{"formula": "AuCu2AsSe3S", "sg": "Cm", "xc": "DFT-PBE", "avg. distance from S to its 4 NNs [angstrom]": 2.354, "avg. distance from Se to its 4 NNs [angstrom]": 2.494}
{"formula": "Al2GaInO6", "sg": "R3", "xc": "SevenNet-0 (machine-learned potential)", "volume [A^3/atom]": 10.1}
{"formula": "nickel dioxide (NiO2)", "case": "neutral V_Ni in a sheet, supercell of 36 atoms at an in-plane biaxial strain of -1.5%", "xc": "DFT-PBEsol", "total magnetic moment per cell [μ_B]": 4, "maximum spin magnetic moment on a single atom [μ_B]": 0.454}
{"formula": "galena (lead sulfide)", "case": "(001) face, t_film = 14.6 Å", "xc": "DFT-PBEsol", "VBM depth below vacuum [eV]": 4.28, "experiment": "PbS (Fm-3m): ionisation energy 5 eV (photoemission threshold)"}
{"formula": "GeSi4C4Sn", "sg": "Cm", "xc": "DFT (r2SCAN)", "remark": "doubtful", "mean density of states in a window of roughly ±0.4 eV centred on EF [states/eV per atom]": 0.095}
{"formula": "Al2PtCo", "sg": "P4/mmm", "case": "(110) face, t_film = 8.5 Å", "xc": "DFT (r2SCAN)", "remark": "doubtful", "WF [eV]": 4.89}
{"formula": "Sr6Li2SbAsO12", "sg": "R-3", "xc": "PBEsol+D3", "remark": "doubtful: it includes the strain energy of another functional's geometry", "heat of formation [eV atom⁻¹]": -2.61}
{"formula": "ordered Hf0.5Zr0.5S2", "sg": "P2_1/m", "case": "nanosheet, number of layers: 1", "xc": "PBE+D3(BJ)", "avg. NN distance rNN [angstrom]": 2.546, "vertical distance between the top and bottom atoms [angstrom]": 2.932, "a [angstrom]": 3.632, "b-axis length [angstrom]": 12.56}
{"formula": "orthorhombic arsenic", "xc": "r²SCAN+D3(BJ)", "remark": "doubtful: the gap is so narrow that the bands may be crossed or inverted", "theoretical minimum direct band gap [eV]": 0.018, "experiment": "band gap 0.29 eV (quoted from a scanning tunnelling study)"}
{"formula": "ordered W0.5Mo0.5", "sg": "Cmmm", "case": "(010) face, t_film = 8.9 Å", "xc": "DFT-PBEsol", "avg. NN distance rNN [angstrom]": 2.653, "geometric slab thickness excluding atomic radii [angstrom]": 6.552, "min. internuclear distance [angstrom]": 2.634}
{"formula": "PbSnS2", "sg": "Amm2", "case": "sheet, 5 layers", "xc": "DFT (LDA)", "energy of cleavage [J m⁻²]": 0.55}
{"formula": "SiCO4", "sg": "C222_1", "case": "(110) face, t_film = 13.3 Å", "xc": "DFT-PBEsol", "theoretical minimum direct band gap [eV]": 2.962}
{"formula": "antiperovskite SnSc3C", "xc": "DFT-PBE", "mean density of states in a window of roughly ±0.4 eV centred on EF [states/eV per atom]": 0.453}
{"formula": "calcium chloride (CaCl2)", "sg": "R-3m", "case": "nanosheet, number of layers: 1", "xc": "HSE06@PBE", "theoretical Eg [eV]": 7.56, "experiment": "bulk CaCl2 (Pnnm): band gap 10.5 eV (single crystal, XPS and quantum yield)"}
{"formula": "cubic dititanium carbide", "case": "(001) face, t_film = 6.4 Å", "xc": "DFT-PBEsol", "avg. NN distance rNN [angstrom]": 2.066, "geometric slab thickness excluding atomic radii [angstrom]": 4.385, "min. internuclear distance [angstrom]": 2.047}
{"formula": "dibarium nitride (Ba2N)", "sg": "R-3m", "case": "(11-20) face, t_film = 7.9 Å", "xc": "DFT-PBEsol", "avg. NN distance rNN [angstrom]": 2.494, "geometric slab thickness excluding atomic radii [angstrom]": 6.357, "min. internuclear distance [angstrom]": 2.480}
{"formula": "PdMnGe", "sg": "P-62m", "case": "(10-10) face, t_film = 10.2 Å", "xc": "DFT-PBEsol", "mean density of states in a window of roughly ±0.2 eV centred on EF [states/eV per atom]": 0.470, "spin polarization near EF [%]": -35.03, "maximum spin magnetic moment on a single atom [μ_B]": 3.567}
{"formula": "lead bromide (PbBr2)", "sg": "Cmce", "case": "nanosheet, 3 monolayers", "xc": "DFT (LDA)", "VBM depth below vacuum [eV]": 6.90}
{"formula": "ReThB4", "sg": "Cmmm", "case": "(010) face, t_film = 9.5 Å", "xc": "r²SCAN+SOC", "remark": "doubtful: it includes the strain energy of another functional's geometry", "specific surface energy [J m⁻²]": 2.38}
{"formula": "K4ZnP2", "sg": "R-3m", "case": "(11-20) surface, 13.9 Å film", "xc": "HSE06@PBE", "VBM depth below vacuum [eV]": 3.23}
{"formula": "GaLiNa2As2", "sg": "Cmce", "case": "Si_As (site 1 of 2), 1 in every 8 substituted", "xc": "DFT-PBE", "remark": "doubtful: the moment doesn't fit the electron count, so bands are partly filled on this k-mesh", "theoretical max. energy gap near EF [eV]": 0.531, "theoretical energy gap between occupied and unoccupied states [eV]": 0.000}
{"formula": "distrontium cuprate (Sr2CuO3)", "sg": "Immm", "case": "(100) face, t_film = 3.6 Å", "xc": "SevenNet-0 (machine-learned potential)", "specific surface energy [J m⁻²]": 0.73}
{"formula": "MoTiSi2", "sg": "Pmm2", "case": "In_Si (next to 2 Mo, 6 Si and 4 Ti), 1 in every 16 substituted", "xc": "revTPSS", "remark": "doubtful: it includes the strain energy of another functional's geometry", "ΔE_sub [eV]": 1.70}
{"formula": "Sc3Ga2Al3N8", "sg": "Pm", "xc": "DFT-PBEsol", "remark": "doubtful", "hole effective mass mh* harmonically averaged over directions [m_0]": 4.880}